GGA-PBE predicts that ZrTi3O8 (space group Cm) (at 20 GPa) has a volume of 10.5 Å³/atom.
PBE+D3(BJ) predicts that ordered CdS0.5Se0.25Te0.25 (space group Pm, No. 6) (P = 1 GPa) has a volume of 27.8 Å³/atom.
DFT-LDA predicts that ordered SnZr0.5Ti0.5O3 (space group Pmm2, No. 25) has a volume of 13.1 Å³/atom.
In experiments on AlN (P63mc), the volume is 10.43 Å³/atom (diffraction). PET-OMat-S (machine-learned potential) gives layered hexagonal AlN (space group P63/mmc, No. 194) (relaxed from P63/mmc) a volume of 9.9 Å³/atom.
Stillinger-Weber (force field) predicts that ordered Cd0.5Hg0.5S0.75Se0.25 (space group P3m1, No. 156) (ε_biax = +1% in the (10-10) plane) has a volume of 26.0 Å³/atom.
GGA-PBE predicts that AgInSn (space group Cm, No. 8) (ε_biax = +2% in the (010) plane) has a volume of 24.1 Å³/atom.
Experiment gives Ru (P63/mmc) a volume of 13.57 Å³/atom (diffraction). r²SCAN gives face-centered cubic Ru a volume of 13.6 Å³/atom.
GGA-PBE gives Ag2VNbO6 (space group R3) a volume of 12.1 Å³/atom.